Calculated properties

Experiment gives ZnPS3 (C2/m) a band gap of 3.5 eV. HSE06+D3 predicts that ZnPS3 [P-1] has a calculated band gap E_g of 3.99 eV.

hybrid DFT (HSE06) gives Y2InN [Cmcm] a calculated band gap E_g of 0.00 eV.

hybrid DFT (HSE06) gives BaSrMgPd [R3m] (remark: doubtful: it includes the strain energy of another functional's geometry) a formation energy per atom of -0.41 eV per atom.

AM05 predicts that FeAgO4 [I4_1/a] has an electronic density of states near the Fermi level (within about 0.4 eV) of 0.493 states/eV per atom.

DFT (r2SCAN) gives HfScMn4Al8 [P4/mmm] (remark: doubtful) a compression modulus of 99 GPa.

SOGGA predicts that a neutral indium-site vacancy in AuAg6In2 [C2/m] (36-site supercell, all Δμ = 0 relative to the elemental phases) (remark: doubtful: it includes the strain energy of another functional's geometry) has a formation energy of 1.80 eV.

hybrid DFT (HSE06) predicts that Pd4In3Al [R3] has an electronic density of states near the Fermi level (within about 0.4 eV) of 0.244 states/eV per atom.

PET-OMat-S (machine-learned potential) predicts that Mn6Co5Ge [Cmmm] has an atomic volume of 12.2 Å³/atom.

HSEsol gives the (110) facet of La2IrPd [P4/mmm] (slab thickness = 7.6 Å) an electronic density of states near the Fermi level (within about 0.2 eV) of 0.482 states/eV per atom.

r2SCAN+D3(BJ) gives the (10-10) facet of Hf3IrAl3Si2 [P-62m] (slab thickness = 5.7 Å) a surface formation energy of 1.93 J m⁻².

DFT (r2SCAN) predicts that the (110) facet of Hf5Rh4Cu [P4/mmm] (slab thickness = 6.9 Å) has a work function of 4.09 eV.

hybrid DFT (HSE06) predicts that Sn substituting for In (next to 1 As and 3 Sb) in InAlAsSb [P3m1] (1 in 8) (remark: doubtful) has an energy of substitution of 1.05 eV.

DFT (r2SCAN) predicts that a silicon dopant on an aluminum site in Ti3ZnAl2 [P4/mmm] (1 of 18 replaced) has an electronic density of states near the Fermi level (within about 0.4 eV) of 0.835 states/eV per atom.

DFT-PBEsol gives MgTlO6I [P312] an elastic stiffness constant C44 of 38.39 GPa, an isotropic Poisson ratio (VRH) of 0.323, a polycrystalline longitudinal sound velocity of 5.250 km s⁻¹, a speed of sound (shear waves, polycrystal) of 2.682 km s⁻¹ and an elastic Debye temperature θ_D of 386.9 K.

DFT (LDA) predicts that a neutral Pd vacancy in PdAu2In [P4/mmm] (32-atom cell) has an electronic density of states near the Fermi level (within about 0.4 eV) of 0.383 states/eV per atom.

hybrid DFT (HSE06) gives a neutral lanthanum-site vacancy (site 2 of 2) in La3Ag3Zn8 [C2/m] (28-site supercell, all Δμ = 0 relative to the elemental phases) (remark: doubtful: it includes the strain energy of another functional's geometry) a formation energy of 3.09 eV.

mBEEF predicts that Bi substituting for Zr in MgZrF6 [Fm-3m] (1 in 4) has a total spin magnetic moment of the cell of 0.999 μB and a maximum site-projected spin moment of 0.297 μB.

PET-OMat-S (machine-learned potential) gives a neutral indium-site vacancy in InGa3N2As2 [P3m1] (32-site supercell, all Δμ = 0 relative to the elemental phases) a formation energy of -1.34 eV.

mBEEF predicts that In2GaP2Sb [Imm2] has a calculated min. direct gap of 0.705 eV.

DFT-PBEsol gives Np2Rh2In [P4/mbm] an electronic density of states near the Fermi level (within about 0.2 eV) of 2.610 states/eV per atom, a DOS spin polarization near E_F of 74.98 % and a maximum site-projected spin moment of 3.119 μB.

PET-OMat-S (machine-learned potential) gives As substituting for Si (6-fold site) in TiTaSi [P31m] (1 in 9) an energy of substitution of -0.11 eV.

DFT (r2SCAN) predicts that Cs2AuP [Cmcm] has an elastic Debye temperature θ_D of 102.2 K.

hybrid DFT (HSE06) gives the (100) surface of PbSn2Te3 [Immm] (4.5 Å film) (remark: doubtful: it includes the strain energy of another functional's geometry) a surface formation energy of 0.15 J m⁻².

r2SCAN+D3(BJ) predicts that a sheet of Ni5AlSe2 [I4/mmm] (3 monolayers) has a mean NN distance of 2.351 Å, a thickness t measured between outermost atomic centres of 24.70 Å and an average layer-to-layer distance of 9.104 Å.

DFT-PBEsol predicts that GdSeO3Cl [Pnma] has an a-axis length of 7.224 Å, a b lattice parameter of 7.018 Å and a cell parameter along the c axis of 8.861 Å.

HSEsol predicts that the (100) facet of Ge5Si [C2/m] (film thickness: 11.9 Å, termination: H) has an ionisation energy of 4.67 eV.

hybrid DFT (HSE06) predicts that a cadmium dopant on a hafnium site in HfCoSi [Pnma] (1 of 8 replaced) has an energy of substitution of 2.86 eV.

hybrid DFT (HSE06) gives neutral interstitial boron in Sc4Si3 [I-43d] (28-atom cell, Si-rich growth conditions) (remark: doubtful: it includes the strain energy of another functional's geometry) a formation energy of 1.22 eV.

hybrid DFT (HSE06) gives Pb7S3Se4 [Cm] a calculated widest DOS gap near the Fermi level E_F of 0.798 eV and a calculated highest occupied to lowest unoccupied eigenvalue gap of 0.798 eV.

DFT-PBEsol gives a tin dopant on an arsenic site in ZrPt5As [P4/mmm] (1 of 4 replaced) an electronic density of states near the Fermi level (within about 0.4 eV) of 0.410 states/eV per atom.

DFT (r2SCAN) predicts that the (010) surface of LaIrIn2 [Cmcm] (15.3 Å film) has an electronic density of states near the Fermi level (within about 0.2 eV) of 0.511 states/eV per atom.

PBEsol+DMFT predicts that TiPtSi2 [Pmn2_1] has a largest paramagnetic-state d-shell local moment at long times of 0.114 μB, a largest instantaneous d-shell moment m_inst of 1.647 μB and a quasiparticle mass enhancement factor m*/m_b of 1.104.